First-principles data

With DFT (r2SCAN), we obtain for ScRbSbH in P3m1, No. 156 a static dielectric constant of 9.3.

With BLYP, we obtain for TaLiNa2O4 in Cm, No. 8 a volume of 12.3 Å³/atom.

With DFT (r2SCAN), we obtain for Ti6GaSi in Pm-3 (remark: doubtful) a resistivity at 300 K of 119.6 μΩ cm.

With HISS+SOC, we obtain for Ra3BaO4 in Cmmm (remark: without LO-TO splitting) a highest zone-center phonon of 400 cm-1.

Calculations on Pb5Si2C in Cmm2, No. 35 with rSCAN yield a formation energy of 0.49 eV/atom.

With hybrid DFT (HSE06), we obtain for NbHfSc2Ge2 in P-4m2, No. 115 a volume of 19.8 Å³/atom.

With DFT (r2SCAN), we obtain for HgCuAgGeSe4 in I-4, No. 82 (+1% (100) biaxial strain, out-of-plane dimension fixed) (remark: without LO-TO splitting) a highest zone-center phonon of 253 cm-1.

With mBEEF, we obtain for SrPtSi3 in I4mm a formation energy of -0.63 eV/atom.

With SCAN+rVV10, we obtain for TiAgCuFr2S4 in C222, No. 21 (-1% strain applied along the [010] axis) an energy relative to the unstrained cell of 0.357 meV/atom and a uniaxial stress, positive in tension of -0.398 GPa.

Calculations on Cd2Sn3O8 in C2/m (at 1.5 GPa) with r2SCAN+D3(BJ) yield a mean electronic relative permittivity of 3.961 and a long-wavelength refractive index (mean over directions) of 1.990.

Calculations on MnCo in Pm-3m, No. 221 with r2SCAN+SOC yield a density of states within about 0.2 eV of the Fermi level of 0.756 states/eV per atom, a largest spin moment on one atom of 3.093 μB and a largest orbital moment on one atom, in size of 0.022 μB.

Calculations on Mn2SrBa2O8 in R-3m, No. 166 (under biaxial strain of -0.75% in the (0001) plane) with DFT-PBEsol yield a volume of 14.5 Å³/atom.

With SevenNet-0+D3(BJ) (machine-learned potential), we obtain for SrMgSb in I4/mmm (at 4 GPa) a volume of 26.7 Å³/atom.

Calculations on CuCdAlSe3 in Cm with DFT (r2SCAN) yield a mean distance from the Se site to its 4 nearest neighbours of 2.498 Å.

With rVV10, we obtain for SbGaSSe2 in R3m, No. 160 a bulk modulus of 36 GPa.

Calculations on Zn2MnBa2P2O2 in I4/mmm, No. 139 (at the lattice parameters of Ba2MnZn2As2O2) with optB88-vdW yield a density of states within about 0.2 eV of the Fermi level of 0.340 states/eV per atom, a spin polarisation near the Fermi level of -73.87 % and a largest spin moment on one atom of 4.127 μB.

Calculations on Ru2VZr in Fm-3m, No. 225 with HISS (remark: without LO-TO splitting) yield a highest zone-center phonon of 241 cm-1.

With DFT (LDA), we obtain for Rh2LaSi2C in I4/mmm, No. 139 (at the lattice parameters of LaRh2Si2N) a density of states within about 0.2 eV of the Fermi level of 0.426 states/eV per atom.

Calculations on Al3B2Sb5 in R3m, No. 160 with DFT (LDA) yield a formation energy of 0.27 eV/atom.

With DFT (r2SCAN), we obtain for Co4P4SeS3 in R3 a hole mass (harmonic mean over directions) of 0.469 m_e, a highest zone-centre vibration of the computed cell of 470.1 cm⁻¹ and an energy of mixing from CoPS and CoPSe in the P213 structure of 11.39 meV/atom.

Calculations on ZrTaNiSi3 in Amm2 with PET-OMat-S (machine-learned potential) yield a bulk modulus of 137 GPa.

With PET-OMAD-S (machine-learned potential), we obtain for MgY3N in Pm-3m (-3% biaxial strain in the (001) plane) a volume of 21.4 Å³/atom.

With MACE-MPA-0+D3(BJ) (machine-learned potential), we obtain for LuPO4 in P4/nbm, No. 125 a formation energy of -3.14 eV/atom. As measured, LuPO4 (I41/amd) has a formation enthalpy of -1956 kJ/mol, or -3.378 eV/atom (powder, 298.15 K, oxide-melt solution calorimetry).

Calculations on SrSn3S4 in R-3m with DFT (LDA) (remark: doubtful: the gap is so narrow that the bands may be crossed or inverted) yield a computed band gap of 0.11 eV.